HSEsol run on Cu3TaTe3S [R3m] finished: calculated least direct gap = 2.48 eV, calculated band gap with spin-orbit coupling = 1.62 eV, density = 6.63 g/cm³, energy above competing phases = 15 meV/atom
Meep, on r2SCAN with the gap of HSE06 run on GdCrO3 [Pnma] finished: wire-grid extinction ratio at 193 nm = 13.9 dB, wire-grid transmittance at 193 nm = 35 %
r2SCAN+rVV10 run on ordered Mg0.5Hg0.25Zn0.25Te [I-42m] finished: volume = 32.3 Å³ per atom
r2SCAN run on Pr4Ni3C5 [C2/m] finished: volume = 16.4 Å³ per atom
the Bethe-Salpeter equation for an X-ray absorption spectrum (on r2SCAN's bands) run on TbMoO4Cl [C2/m] finished: cross-section at the first peak of the Cl K edge by the Bethe-Salpeter equation = 0.16 Mb
r2SCAN+rVV10 run on Na2(O2)Br [C2/c], (101) surface finished: ionization potential = 4.58 eV
r2SCAN run on TlMn3S6 [P-3m1] finished: volume = 19.8 Å³ per atom
PBEsol run on ScTiN2 [R-3m] finished: volume = 10.1 Å³ per atom
HSEsol run on indium diiodide [Pnna] finished: volume = 42.0 Å³ per atom [lab value: volume = 42.98 Å³/atom (diffraction)]
r2SCAN run on (110)-oriented Hf2TcIr surface [Fm-3m] finished: surface energy = 2.60 J/m²
r2SCAN+rVV10 run on (100)-oriented arsenic triselenide surface [Pnma] finished: surface energy = 0.20 J/m²
isotropic Eliashberg theory in r2SCAN run on Ti3B4 [Immm] finished: superconducting temperature by isotropic Eliashberg theory = 0.0 K
r2SCAN+rVV10 run on Ti2Si2O7 [C2/m] finished: shear modulus = 75 GPa, Young's modulus = 198 GPa
r2SCAN+rVV10 run on K2S3 [Cmc21] finished: net magnetic moment = 0.00 μB per atom
r2SCAN run on (111)-oriented NbWB3 surface [Cmcm] finished: surface energy = 2.28 J/m²
Boltzmann equation in PET-MAD, on a structure that the potential relaxed and DFT didn't run on yttrium nitride [Fm-3m], temperature: 300 finished: mean lattice thermal conductivity at 300 K by the Boltzmann equation in a learned potential = 16.68 W/(m K), lattice thermal conductivity in its best direction at 300 K by the Boltzmann equation in a learned potential = 16.68 W/(m K), lattice thermal conductivity in its worst direction at 300 K by the Boltzmann equation in a learned potential = 16.68 W/(m K), ratio of the best direction's lattice thermal conductivity to the worst's at 300 K by the Boltzmann equation in a learned potential = 1.00, mean lattice thermal conductivity with one isotope of each element at 300 K by the Boltzmann equation in a learned potential = 16.68 W/(m K), mean width of the phonons, as a share of their frequency, at 300 K by the Boltzmann equation in a learned potential = 1.96 %
Boltzmann equation in r2SCAN+rVV10, with Al's mass set to 127.6 run on AlSiTe [R-3m], temperature: 300, mass of: Al, mass: 127.6 finished: mean lattice thermal conductivity at 300 K by the Boltzmann equation in r2SCAN, with one element's mass changed = 21.61 W/(m K), lattice thermal conductivity in its best direction at 300 K by the Boltzmann equation in r2SCAN, with one element's mass changed = 31.41 W/(m K), lattice thermal conductivity in its worst direction at 300 K by the Boltzmann equation in r2SCAN, with one element's mass changed = 2.01 W/(m K), ratio of the best direction's lattice thermal conductivity to the worst's at 300 K by the Boltzmann equation in r2SCAN, with one element's mass changed = 15.65, mean lattice thermal conductivity with one isotope of each element at 300 K by the Boltzmann equation in r2SCAN, with one element's mass changed = 23.42 W/(m K), mean width of the phonons, as a share of their frequency, at 300 K by the Boltzmann equation in r2SCAN, with one element's mass changed = 0.44 %
r2SCAN run on AgNiPd2O6 [C2/m] finished: largest atomic moment = 0.85 μB, magnetisation = 0.00 T, lead of parallel spins over the best other order = -2 meV per magnetic atom
TASK run on ordered K0.5Li1.5Te [C2/m] finished: calculated excess of the least direct gap over the band gap in TASK = 0.08 eV
r2SCAN+DMFT at 600 K with a fixed double counting, paramagnetic, with an assumed rate for phonons run on Fe4RhSn [P4/mmm] finished: resistivity at 600 K by DMFT = 128 μΩ cm
r2SCAN+U run on (010)-oriented Ca2CrNbO6 surface [P2_1/c] finished: surface energy = 1.53 J/m²
AMSET without the carriers' screening of phonons (r2SCAN's bands fitted to HSE06's, with spin-orbit coupling) run on Zn3V2O8 [Cmce] finished: share of polar phonons in the pure crystal's scattering of electrons at 900 K = 99 %, ratio of the best axis's peak power factor with electrons at 900 K by AMSET to the worst axis's at that doping = 3.3, peak power factor with electrons at 900 K by AMSET along the best axis = 1.9 μW/(cm K²), conductivity with 10¹⁹ electrons per cm³ at 900 K by AMSET = 0.00 S/cm, mobility with 10¹⁹ electrons per cm³ at 900 K by AMSET = 0.0 cm²/(V s)
r2SCAN+rVV10 run on Tl3Pb4Bi [Pmna] finished: formation energy = 0.00 eV per atom
r2SCAN run on Hf2Zn [I4/mmm], (101) surface finished: surface energy = 2.09 J/m²